DFT results

LiCdF₃ (Pm3̄m) by HSE06@PBE => computed energy gap 4.4 eV
delafossite copper indium oxide by DFT-r2SCAN => computed energy gap 0.7 eV
TaMo₇ (C2/m) by TPSS => computed energy gap 0.0 eV
Co₂RuSi (Fm3̄m), at the lattice parameters of Co₂FeSi by RPBE => computed energy gap 0.0 eV
ordered In₀.₅Ga₀.₅P (P3m1), shear strain of +5.4% between the [11̄00] and [112̄0] directions by RPBE => computed energy gap 0.3 eV [measured: In0.5Ga0.5P (phase not stated): band gap 1.83 eV (p-type)]
VPdGe (P4/nmm) by vdW-DF-cx => computed energy gap 0.0 eV
rock-salt magnesium sulfide (Fm3̄m) by PBE+SOC => computed energy gap 2.7 eV
zinc-blende ZnTe by PW91 => computed energy gap 1.1 eV [measured: band gap 2.25 eV (cubic, 300 K)]
NbCl₂Br₂ (Cm), P = 3 GPa by HSE06@PBE => computed energy gap 1.6 eV
rock-salt NaBr (Fm-3m), +3% uniaxial strain along [001] by GW (G0W0 from PBE) => computed energy gap 6.4 eV [measured: unstrained NaBr (NaCl structure, Fm-3m): band gap 7.5 eV (approximate value)]
ZrWSb2O2 (Cm) by HSEsol => computed energy gap 0.0 eV
LuYNi₄Si₄ (C2/m), +1.5% equibiaxial strain in (001) by DFT-r2SCAN => computed energy gap 0.0 eV
ScGe₂TaO₆ (Fm3̄m), P = 4.5 GPa by TPSS => computed energy gap 1.7 eV
MgSn₂GeO₄ (Cm) by GW (G0W0 from PBE) => computed energy gap 2.5 eV
Mg2PBr (R3m) by PBE0 => computed energy gap 1.9 eV
TiPt4Te6Se4 (P3m1) by r2SCAN+rVV10 => computed energy gap 0.0 eV
HfSnO₄, isolated sheet by DFT-PBEsol => computed energy gap 2.8 eV
MgZn₂In₂O₆ (R3m), +0.8% equibiaxial strain in (0001) by DFT-PBE => computed energy gap 0.9 eV
zinc silicon nitride (ZnSiN₂) (R3m) by DFT-PBE => computed energy gap 0.7 eV
AgAu₃InBi (P6̄m2) by DFT-r2SCAN => computed energy gap 0.0 eV
Ag4AuNiSn2 (P-4m2) by DFT-PBEsol => computed energy gap 0.0 eV
Ge₂SiC (P6̄m2), P = 4 GPa by rev-vdW-DF2 => computed energy gap 0.0 eV
ordered W₀.₂₅Mo₀.₇₅Se₂ (Pmm2) by HSE06@PBE => computed energy gap 1.3 eV
nitratine (NaNO3) (R-3c), +2.25% shear strain between [0001] and [11-20] by HSE06@PBE => computed energy gap 5.2 eV
Fe₇Co (Immm), +0.5% equibiaxial strain in (001) by DFT-PBEsol => computed energy gap 0.0 eV
Cd2SnSiN4 (Pc) by DFT-r2SCAN => computed energy gap 0.9 eV
MgCdZn2S4 (P3m1) by revPBE+D3(BJ) => computed energy gap 1.9 eV
AuTlTe2 (I-4m2) by revPBE => computed energy gap 0.0 eV
Cs₂AuAlCl₆ (Pmn2₁), P = 4 GPa by HSE06@PBE => computed energy gap 3.3 eV
Sc2InAlO6 (R3) by HSE03 => computed energy gap 4.9 eV
ordered Ba₀.₅Sr₀.₅TiO₃ (Fm3̄m), +0.5% [110] uniaxial strain by DFT-PBE => computed energy gap 1.8 eV [measured: Ba0.5Sr0.5TiO3 (alloy, Pm-3m): optical gap 3.96 eV (film)]
chalcopyrite CuGaSe2 (I-42d) by DFT-HSE06 => computed energy gap 1.1 eV [measured: band gap 1.7 eV (experimental value quoted from Samanta)]